Simulation summary

Compound, Space group, experiment, Functional, Compression modulus [GPa]
Cu2SiO4, I41/amd, -, r2SCAN+U, 115
Al2SeO6, P42/mnm, -, r²SCAN, 232
BiPO4, P21/m, BiPO4 (P21/c): bulk modulus 117 GPa (high-pressure powder X-ray diffraction), r2SCAN+rVV10, 73
Ca2GaSbO6, P21/c, -, r2SCAN+rVV10, 179
KGe3As3, C2/m, -, r2SCAN+rVV10, 19
La3NiAlO7, P63, -, r2SCAN+U, 120
RbTaW6S14, P-6, -, r2SCAN+rVV10, 35
FePd2, I4/mmm, -, r²SCAN, 178
AlReO4, P2/c, -, r²SCAN, 260
Cu2Te, C2/m, -, DFT-LDA, 47
Ta7Al, Im-3m, -, GGA-PBEsol, 200
Chevrel-phase YbMo6S8, -, -, r²SCAN, 76
NdBCS, Cmce, -, r²SCAN, 127
Ni8Pt8B, I4/mmm, -, r²SCAN, 233
Ti7Ta2O7N2, Amm2, -, r²SCAN, 244
NbAs, Pmmn, "NbAs (tetragonal, I41md): bulk modulus 180 GPa (high-pressure XRD)", GGA-PBEsol, 178
Sc2HfPd2Sn, I41/amd, -, r²SCAN, 117
Mn5O6(TeO3)2, P-1, -, r2SCAN+U+rVV10, 69
Li2H4TeO6, C2/c, -, r2SCAN+D4, 54
Tl2WO4, C2, -, r2SCAN+rVV10, 29
Sc3V7C8, I4/m, -, r²SCAN, 214
AgGa(CO3)2, R-3, -, r2SCAN+rVV10, 101
Pd(SeO3)2, P-3, -, r2SCAN+rVV10, 51
BaMg2(AsO4)2, R-3, -, r²SCAN, 65